crystal	symmetry	system	theory	remark	result	lab value
Cd3SnS3Se	R3m	on the lattice of Pb3SnS3Se	DFT (PBEsol)	-	frequency of the lowest Γ-point optical mode (negative values denote imaginary frequencies) -39.02 cm-1	-
titanium niobium antimonide (Ti2NbSb)	P4/mmm	-	MACE-MPA-0 (machine-learned potential)	-	volume per atom 18.3 Å³ per atom	-
Sn2HgO2Cl2	C2/m	-	r2SCAN meta-GGA	-	heat of formation -1.05 eV atom⁻¹	-
Mo-Nb compound Mo3Nb	Cmcm	in the Ta3Nb lattice	r2SCAN meta-GGA	-	ρ(300 K) 7.2 uOhm cm	-
magnesium rhodium gallium silicide (Mg2Rh4GaSi)	P4/mmm	-	HSE06 hybrid DFT	-	electronic DOS in a window of about ±0.2 eV centered on the Fermi energy 0.142 states/eV per atom	-
InGaAlBSb4	I-4	-	r2SCAN meta-GGA	-	heat of formation -0.01 eV atom⁻¹	-
In3GaAs2P2	Pmm2	-	DFT (PBEsol)	-	volume per atom 25.3 Å³ per atom	-
half-Heusler TiCoSb	-	-3% axial strain in the [110] direction	HSE06 hybrid DFT	-	calculated energy band gap 1.25 eV	-
L12 TiPt3	Pm-3m	on the lattice of HfPt3	DFT (PBEsol)	-	frequency of the lowest Γ-point optical mode (negative values denote imaginary frequencies) 86.13 cm-1	-
TiTaN2	P-3m1	-	LDA+SOC	-	electronic DOS in a window of about ±0.2 eV centered on the Fermi energy 0.567 states/eV per atom; ⟨vF⟩ 3.421 10⁵ m/s	-
Na2NiZnO4	P2/m	-2.4% uniaxial strain along [100]	r2SCAN meta-GGA	-	a-axis lattice constant 5.127 Å; b lattice parameter 2.951 Å; c 5.524 Å; crystal density 4.896 g/cm³; mean nearest-neighbour (NN) spacing 2.032 Å; shortest Ni nearest-neighbour distance 1.899 Å	-
LiThNSe	R-3m	+4.5% shear strain between [11-20] and [1-100]	r2SCAN meta-GGA	-	E_strained − E_unstrained 5.311 meV atom⁻¹; shear stress τ 1.973 GPa	-
Bi2OS2	C2/m	-	DFT-LDA	-	calculated energy band gap 1.22 eV	Bi2OS2 (tetragonal layered, CeOBiS2 type, P4/nmm): band gap = 0.99 eV (powder, diffuse reflectance)
strontium cadmium bromide (Sr2CdBr6)	P-31m	under 1.5 GPa	rVV10	without LO-TO splitting	top zone-centre optical mode 165 cm-1	-
Ag2ZnSiS2Se2	C2	-	mBJ	-	CBM effective mass 0.26 m_0	-
Nb-Ru-Ni-Sn compound Nb2RuNiSn2	I-42d	-	DFT (PBEsol)	-	frequency of the lowest Γ-point optical mode (negative values denote imaginary frequencies) 96.05 cm-1	-